First-principles data

According to HSE06, trigonal Zn3HgMg2Te6 (space group P3m1, no. 156) has a theoretical smallest direct gap of 1.413 eV.

According to HSE06+D3, CdI2-type HfSe2 has a theoretical smallest direct gap of 2.236 eV. Experiment gives HfSe2 (P-3m1) a smallest direct gap of 2.02 eV (1T, reflectivity).

At the LDA level, Kr (space group Pm-3n) shows a theoretical smallest direct gap of 6.489 eV. In experiments on Kr (solid, Fm-3m), the band gap is 11.7 eV.

According to MS1, tetragonal La2O2Se (space group I4/mmm, no. 139) (+1% (001) biaxial strain, out-of-plane dimension fixed) has a theoretical smallest direct gap of 3.030 eV.

At the GW (G₀W₀@PBEsol) level, Ba4Si3O10 (space group I4/mmm) shows a theoretical smallest direct gap of 4.118 eV.

According to LDA, beta-Ga2O3 (+1% strain applied along the [010] axis) has a theoretical smallest direct gap of 2.256 eV. Measurements on unstrained Ga2O3 (β, C2/m) find a smallest direct gap of 4.9 eV (ARPES).

At the HSE12 level, monoclinic GeTiO4 (space group Cc, no. 9) shows a theoretical smallest direct gap of 6.899 eV.

According to HSE06, In3Ga4PAs6 (space group Cm) has a theoretical smallest direct gap of 0.872 eV and a hole mass (harmonic mean over directions) of 0.125 m_e.

According to DD-RSH-CAM, trigonal Cu2CaS2 (space group P-3m1, no. 164) has a theoretical smallest direct gap of 2.959 eV.

According to PBEsol, tetragonal Li3BN2 (space group P42/mnm, no. 136) (at 15 GPa) has a theoretical smallest direct gap of 3.987 eV.

At the HSEsol level, monoclinic ordered Mg0.75Zn0.25O (space group C2/m, no. 12) (at 4.5 GPa) shows a theoretical smallest direct gap of 5.757 eV.

At the LC-ωPBE level, monoclinic NbBiO4 (space group C2/c, no. 15) (biaxially strained by +1% in the (001) plane) shows a theoretical smallest direct gap of 9.016 eV, an energy relative to the unstrained cell of 1.510 meV/atom and a mean in-plane stress, positive in tension of 1.678 GPa. In the lab, unstrained NbBiO4 (P-1) shows a band gap of 3.36 eV (powder, diffuse reflectance).